DFT results

DFT-PBEsol run on TaRuFe2 (P4/mmm) finished: net spin moment = 0.6 μB per atom
DFT (LDA) run on L12 PdCu3 (Pm-3m) finished: E_form = -0.1 eV/atom
r2SCAN+D3(BJ) run on TaPtSe3Te (Cm), under biaxial strain of +2% in the (100) plane finished: volume = 24 Å³ per atom
DFT-PBEsol run on AuGaS2 (P42/m) finished: bulk elastic modulus = 8 GPa
PBEsol+SOC run on Co4CuAg (P4/mmm) finished: net spin moment = 1.1 μB per atom
r2SCAN+rVV10 run on C2N2O6S2 (C2/c), at 1.5 GPa (remark: doubtful) finished: directionally averaged hole effective mass (harmonic mean) = 7.059 m₀
DFT-HSE06 run on La2Ni2O7 (Fd-3m) finished: calculated minimum vertical band gap = 1.397 eV
DFT-r2SCAN run on Ta3Ru3AgAl (Pmm2) finished: density of states within about 0.2 eV of the Fermi energy = 0.682 states/eV per atom, shear modulus (VRH average) = 78.87 GPa, modulus of elasticity (Hill average) = 211.4 GPa, Poisson's ratio (Hill) = 0.340, speed of sound (longitudinal, polycrystalline) = 5.010 km/s, shear sound speed (polycrystalline) = 2.466 km/s
r2SCANh run on V2WO8 (P1), P1-ordered, unlike-pair fraction 75% (remark: doubtful: it includes the strain energy of another functional's geometry) finished: energy per atom referenced to the Cm-ordered phase with 20% unlike pairs = 8.045 meV/atom
DFT-PBEsol run on MnNi3Co (I4mm) finished: lattice constant a = 2.910 Å, cell length c = 12.95 Å, ρ_calc = 8.785 g/cm³, ⟨dNN⟩ = 2.412 Å
PET-OMat-S (machine-learned potential) run on TiCr2Ga5 (I4/mmm) (remark: not the ground state) finished: volume = 15 Å³ per atom
SG4 run on MgGeS3 (Pnma) finished: directionally averaged hole effective mass (harmonic mean) = 0.348 m₀, median photon energy of the optical transitions = 2.650 eV
EAM (force field) run on Ta3W2 (I4/mmm) finished: elastic stiffness constant C44 = 111.5 GPa, Poisson's ratio (Hill) = 0.319, speed of sound (longitudinal, polycrystalline) = 4.465 km/s, shear sound speed (polycrystalline) = 2.302 km/s, Debye temperature from elastic wave velocities = 298.4 K [observed: Ta0.60W0.40 (alloy, A2 (bcc), Im-3m): Debye temperature = 291 K (calorimetric, low-temperature limit)]
DFT (LDA) run on V2TaIr9 (P4/mmm) finished: density of states within about 0.4 eV of the Fermi energy = 0.586 states/eV per atom
DFT-r2SCAN run on BaTa7O9 (P4/mmm) finished: calculated energy band gap = 0.0 eV
r2SCAN+SOC run on TaRu5Si4 (P4/mmm) finished: density of states within about 0.2 eV of the Fermi energy = 0.348 states/eV per atom
vdW-DF2 run on ordered In0.375Al0.625As0.375Sb0.625 (R3m) finished: E_form = -0.3 eV/atom
PET-MAD-S 1.6 (machine-learned potential) run on Zr2PbP (P63/mmc), -1.5% biaxial strain in the (10-10) plane finished: volume = 22 Å³ per atom
DFT (LDA) run on cubic Mn3Ga (Fm-3m), at 6 GPa finished: volume = 11 Å³ per atom
DFT-HSE06 run on Ru2NiCu5 (P3m1) finished: density of states within about 0.2 eV of the Fermi energy = 0.458 states/eV per atom
DFT-r2SCAN run on MgAu2Ga (P63/mmc), under biaxial strain of +0.5% in the (11-20) plane finished: lattice constant a = 4.389 Å, cell length c = 8.743 Å, ρ_calc = 11.17 g/cm³, ⟨dNN⟩ = 2.704 Å, shortest Ga nearest-neighbour distance = 2.644 Å, longest Ga–X distance (X = first-shell neighbor) = 2.660 Å [observed: unstrained MgAu2Ga (P63/mmc): a = 4.402, c = 8.54 Å (297 K, diffraction)]
HSEsol+SOC run on LaCu3O4 (Pm-3n), at 4 GPa finished: density of states within about 0.4 eV of the Fermi energy = 0.298 states/eV per atom
DFT-HSE06 run on KTlCdSnTe4 (I222) finished: calculated minimum vertical band gap = 1.874 eV
PET-OMAD-S (machine-learned potential) run on ordered HgS0.25Se0.5Te0.25 (P2/m) finished: E_form = -0.1 eV/atom
DFT-PBEsol run on Sc2Fe2CoAl (C2/m) finished: density of states within about 0.2 eV of the Fermi energy = 0.784 states/eV per atom, DOS spin polarization near EF = -10.39 %, largest on-site spin moment = 1.618 Bohr magnetons
DFT-PBEsol run on Sc2Rh4Ag2B (I4/mmm) finished: calculated energy band gap = 0.0 eV
GLLB-SC run on Nb2MoO8 (Cmm2), at 2.5 GPa (remark: doubtful: the result may have an error that comes from the set-up or the analysis) finished: conduction-band effective mass = 1.96 m₀
MACE-MPA-0 (machine-learned potential) run on Cd4SnS4Te (R3m) finished: lowest q = 0 optical phonon frequency ν_opt (minus sign if imaginary) = 33.35 cm-1
r2SCAN+D3(BJ) run on gamma-SeO2 (Pmc21), -3% biaxial strain in the (001) plane, other dimensions held finished: conduction-band effective mass = 1.69 m₀
PET-OMAD-S (machine-learned potential) run on Ta3WSe6 (R3) finished: volume = 19 Å³ per atom
DFT-r2SCAN run on CaCoRuGe2 (I-4m2), uniaxial strain ε = +0.8% along [001] finished: mean transverse strain ε_trans = -0.210 %
DFT-r2SCAN run on PdPtB (P2/m), +2.25% biaxial strain in the (001) plane, other dimensions held finished: density of states within about 0.2 eV of the Fermi energy = 0.274 states/eV per atom, elastic strain energy = 16.93 meV/atom, ⟨σ∥⟩ (tension positive) = 8.775 GPa